Compound & Space group & Case & Method & Remark & Result & lab value \\
\hline
lead diselenide (PbSe$_2$) & Pnma & - & MACE-MPA-0 (machine-learned potential) & doubtful: it relaxed to a cell whose proportions differ from the given one's by over 8% & average volume per atom 30.5 Å³/atom & - \\
Ge3 O8 Sr2 & C2/m & - & MACE-MPA-0 (machine-learned potential) & - & average volume per atom 13.2 Å³/atom & - \\
scheelite-type calcium molybdenum oxide & I4$_1$/a & under biaxial strain of +0.8% in the (100) plane & DFT-PBEsol & - & hole effective mass m$_h$* harmonically averaged over directions 2.084 m0; strain energy E$_s$ 0.486 meV/atom; mean in-plane stress σ$_∥$ (positive = tensile) 1.016 GPa & - \\
Cd3SnO & Pm-3m & on the lattice of Ca3SnO & DFT (r2SCAN) & - & DOS near E$_F$ (about ±0.2 eV) 0.400 states/eV per atom; stiffness matrix element C11 39.66 GPa; stiffness matrix element C12 44.02 GPa; stiffness matrix element C44 -8.47 GPa & - \\
Hf3Pt2CoAl3 & P-62m & - & DFT (LDA) & - & calculated E$_{gap}$ 0.00 eV & - \\
Ge3 Se1 Te2 & Pmmn & - & TPSS & doubtful: it includes the strain energy of another functional's geometry & E$_{form}$ -0.14 eV/atom & - \\
α-niobium(IV) oxide & - & under biaxial strain of +0.5% in the (001) plane & rev-vdW-DF2 & - & average volume per atom 11.9 Å³/atom & unstrained NbO2 (I41/a): volume 11.59 Å³/atom (diffraction) \\
Pd1 Y8 & P$\bar{6}$2m & - & hybrid DFT (HSE06) & - & DOS near E$_F$ (about ±0.2 eV) 0.860 states/eV per atom & - \\
Hf2Pd2SiGe3 & Amm2 & - & r²SCAN+rVV10 & - & DOS near E$_F$ (about ±0.2 eV) 0.253 states/eV per atom & - \\
Co4 Ru1 Zr1 & F$\bar{4}$3m & - & DFT-PBEsol & - & DOS near E$_F$ (about ±0.2 eV) 1.119 states/eV per atom; DOS spin polarization near E$_F$ -57.07 %; largest atomic spin magnetic moment 1.444 μB & - \\
Al2 As1 Bi1 H2 Rb2 & Pm & under uniaxial strain of -0.8% in the [010] direction & hybrid DFT (HSE06) & - & maximum distance from Al to its first-shell neighbors 1.660 Å; mean lateral strain ε$_{lat}$ 0.200 % & - \\
Hf1 N2 Si1 Zr4 & P$\bar{6}$m2 & under biaxial strain of -1.2% in the (0001) plane & mBEEF & - & DOS near E$_F$ (about ±0.2 eV) 0.555 states/eV per atom & - \\
Ge1 Mn2 Se4 & I$\bar{4}$2m & under uniaxial strain of -2.4% in the [001] direction & DFT-PBEsol & - & σ (uniaxial, tension positive) -0.465 GPa & - \\
V2CAs2 & R-3m & -1.5% biaxial strain in the (0001) plane & PBEsol+DMFT & - & long-time d-shell moment in the paramagnet (maximum over sites) 0.153 μB; maximum instantaneous local moment of a d shell 1.778 μB; mass enhancement factor 1.151 & - \\
Ca1 Pt3 Sc2 & P4/mmm & under uniaxial strain of +3% in the [001] direction & DFT (r2SCAN) & - & unit-cell parameter a 3.287 Å; unit-cell edge length c 10.60 Å; calculated density 10.37 g/cm3; mean nearest-neighbour distance 2.847 Å; shortest center-to-vertex distance in the Pt coordination polyhedron 2.766 Å; maximum distance from Pt to its first-shell neighbors 3.287 Å & - \\
C$_2$H$_7$NS & Cc & - & GW (G0W0@HSE06) & - & calculated E$_{gap}$ 6.47 eV & - \\